Simulation summary

Compound & Symmetry & Case & expt. & Theory & Remark & Result \\
\hline
Mo$_{4}$Rh$_{5}$Zn (110) & No. 123 & d$_{slab}$ = 7.7 Å & - & HSEsol & - & theoretical energy gap 0.00 eV \\
Cu$_{2}$Al$_{5}$ (110) & No. 139 & d$_{slab}$ = 9.9 Å & - & r2SCAN & - & average distance from each atom to its closest neighbor 2.626 Å; slab thickness d between the centres of the outermost atoms 8.194 Å; shortest interatomic distance 2.464 Å \\
ZrNiSi & P4/nmm & - & - & PET-OMat-S (machine-learned potential) & - & elastic stiffness constant C$_{44}$ 95.44 GPa; polycrystalline Poisson's ratio ν (Hill average) 0.269; v$_{L}$ (polycrystal) 6.385 km/s; shear sound speed (polycrystalline) 3.588 km/s; θ$_{D}$ from the mean sound velocity 479.2 K \\
LiBaInCl$_{6}$ (11-20) & No. 149 & d$_{slab}$ = 6.6 Å & - & r2SCAN & - & ionization potential 7.63 eV \\
Ag$_{2}$GaBO$_{4}$ & No. 82 & Cd dopant on a Ga site, 1/5 substitution & - & r2SCAN & - & net μ$_{spin}$ per cell 1 μ_B; largest atomic spin magnetic moment 0.086 μ_B \\
K$_{2}$SrZn$_{2}$S$_{4}$ & No. 12 & neutral K vacancy, 27-atom supercell, referenced to the pure elements & - & r2SCAN & - & formation energy E$_{f}$ 3.56 eV \\
CaYAgS$_{3}$ (010) & No. 11 & d$_{slab}$ = 7.8 Å & - & HSE06 & - & surface energy 0.67 J/m2 \\
μ-Ta$_{7}$Fe$_{6}$ (10-11) & - & d$_{slab}$ = 8.4 Å & - & r2SCAN & doubtful & surface energy 2.99 J/m2 \\
LaMn3Ge2 & P63/mmc & (10-10) surface, 3.5 Å film & - & PET-OMat-S (machine-learned potential) & - & surface energy 1.55 J/m2 \\
CsKO$_{2}$ & No. 15 & Ba dopant on a K site, 1/8 substitution & - & r2SCAN+D3(BJ) & - & ΔE$_{sub}$ -0.20 eV \\
2H-GaP & - & - & GaP (P63mc): a = 3.839, c = 6.34 Å (nanostructure, powder X-ray diffraction) & r2SCAN & - & a 3.840 Å; cell parameter along the c axis 6.336 Å \\
Cr2Rh2C & R-3m & - & - & HSE06 & - & DOS within ~0.2 eV of E$_{F}$ 0.587 states/eV per atom \\